Cr2InAs3 (Immm)
functional: r2SCAN+rVV10
formation enthalpy: -0.17 eV atom⁻¹

Mg2NiTi5N8 (C2/m)
functional: r²SCAN
formation enthalpy: -1.49 eV atom⁻¹

LaAgMgSe3 (Cmcm)
functional: r2SCAN+rVV10
magnetization M: 0.00 μB/atom

ordered NiHf0.5Zr0.5S3 (C2/m)
functional: r2SCAN+rVV10
V/N: 22.3 A^3/atom

BaGdO (P4/nmm)
functional: r²SCAN
V/N: 34.8 A^3/atom

La2Re3O9 (10-10) surface (P63/m)
functional: r²SCAN
remark: perhaps lowered by a distortion
surface formation energy: 1.26 J m⁻²

Nb7C2 (C2/m), treated as non-magnetic
functional: r²SCAN
formation enthalpy: -0.35 eV atom⁻¹

TiTe (P4/nmm)
functional: r²SCAN
formation enthalpy: -0.77 eV atom⁻¹

FePt (Imma)
functional: r²SCAN
formation enthalpy: -0.33 eV atom⁻¹
experimental value: FePt (P4/mmm): formation enthalpy = -46 kJ/mol (high-temperature direct synthesis calorimetry)

Mn9Cu3Ga4 (P4/mmm)
functional: r²SCAN
max. atomic moment: 3.83 Bohr magnetons
saturation magnetization: 0.00 T
Fermi-level spin polarization magnitude: 0.00 %

MgB4O7 (P6122)
functional: r²SCAN
modulus of elasticity in shear: 153 GPa
Young's modulus: 369 GPa

Cr2Cu5Ga3 (Pmm2)
functional: r²SCAN
formation enthalpy: -0.09 eV atom⁻¹